We ran r2SCAN+rVV10 on a two-dimensional crystal of In6S5Te (+1.5% uniaxial strain along a shortest lattice vector, other dimensions held) (remark: doubtful) and found that its IP is 6.5 eV.

As measured, Sr2CuTeO6 (I4/m) has a volume of 12.49 Å³/atom (diffraction). When Sr2CuTeO6 (I4/m) is calculated with DFT-PBEsol, the cell volume per atom is 13 Å3/atom.

We ran DFT-PBEsol on F3Li2Na (#71) and found that its lowest zone-center optical phonon frequency (negative if imaginary) is -79.16 1/cm and its average ε∞ is 2.007.

When ordered BaSc2Zr0.5Ti0.5O6 (#6) is calculated with DFT-PBEsol, the calculated smallest direct gap is 2.550 eV.

We ran PET-OMAD-S+D3(BJ) (machine-learned potential) on ordered GaSe0.5S0.5 (#187) and found that its cell volume per atom is 22 Å3/atom.

When ordered Nb0.25Ta0.75P (#6) (-2.4% uniaxial strain along [100]) is calculated with DFT (LDA), the D(E) averaged from about 0.2 eV below to about 0.2 eV above EF is 0.359 states/eV per atom.

When ordered VGe0.25Sn0.75 (#8) is calculated with MACE-MPA-0 (machine-learned potential), the E_form is 0.2 eV/atom.

When Cu2HgSe4Sn (#82) (+1% biaxial strain in the (001) plane) is calculated with SevenNet-l3i5 (machine-learned potential), the strain-induced change in total energy is 0.742 meV/atom and the ⟨σ∥⟩ (tension positive) is 0.463 GPa.

We ran DFT-PBEsol on NbRu2Ti (#225) and found that its a is 6.188 Å, its mass density is 9.614 g/cc and its average nearest-neighbour interatomic distance is 2.679 Å.

Experiment gives SSeSn (alloy, P-3m1) a band gap of 1.59 eV (nanostructure, diffuse reflectance). When SSeSn (#12) (-2% uniaxial strain along [010]) is calculated with DFT (LDA), the calculated band gap is 0.4 eV.

We ran Stillinger-Weber (force field) on CdHgZnS3 (P3m1) (-1.2% biaxial strain in the (0001) plane) and found that its lowest zone-center optical phonon frequency (negative if imaginary) is 55.24 1/cm.

We ran DFT-PBEsol on MgS2SeZn2 (#44) and found that its reciprocal of the direction-averaged inverse hole effective mass is 0.419 m₀.

We ran PET-OMat-S (machine-learned potential) on YBa2Cu3O7 (Pmmm) (+0.75% shear strain between [010] and [100]) and found that its strain-induced change in total energy is 0.207 meV/atom and its shear stress is 0.634 GPa.

When S3SeSnTi (#156) (-4.5% biaxial strain in the (0001) plane, other dimensions held) is calculated with PBE+D3(BJ), the average nearest-neighbour interatomic distance is 2.474 Å, the smallest first-neighbour distance of selenium is 2.547 Å and the d_max from Se to its first coordination shell is 2.547 Å.

When ordered Ge0.75Si0.25O2 (#148) (+2.4% biaxial strain in the (0001) plane) is calculated with rigid-ion Morse (force field), the cell volume per atom is 9 Å3/atom.

We ran DFT-PBE on BaSrNCl (R3m) (remark: without LO-TO splitting) and found that its maximum zone-center phonon frequency (no LO-TO splitting) is 369 1/cm.

We ran DFT (LDA) on ordered W0.5Mo0.5O3 (#123) and found that its cell volume per atom is 14 Å3/atom.

We ran PET-OMAD-S (machine-learned potential) on N8Sn3Zr3 (#146) and found that its C11 is 137.7 GPa, its C12 is 69.53 GPa, its C13 is 63.16 GPa, its C33 is 157.0 GPa and its C44 is 20.25 GPa.

When ordered In1.5Al0.5O3 (#8) (on the lattice of Ga3AlO6) is calculated with DFT-PBE, the calculated band gap is 0.9 eV.

We ran DFT-PBEsol on CaO3Ru (#140) (on the lattice of SrRuO3) and found that its D(E) averaged from about 0.2 eV below to about 0.2 eV above EF is 0.665 states/eV per atom, its near-EF spin polarization is -27.88 % and its highest spin magnetic moment among all atomic sites is 1.145 Bohr magnetons.

We ran optB88-vdW on CuSe (#131) and found that its D(E) averaged from about 0.2 eV below to about 0.2 eV above EF is 0.359 states/eV per atom and its mean carrier speed at the Fermi energy is 7.159 10⁵ m/s.

When Al2As2GaSb (#44) is calculated with MACE-MPA-0+D3(BJ) (machine-learned potential), the E_form is -0.3 eV/atom.

As measured, unstrained F2Mg (P42/mnm) has a volume of 10.73 Å³/atom (diffraction). We ran DFT-PBEsol on rutile F2Mg (-1.2% biaxial strain in the (001) plane) and found that its cell volume per atom is 11 Å3/atom.

When orthorhombic Br2Ca is calculated with PBE+D3(BJ), the electron band mass is 0.81 m₀.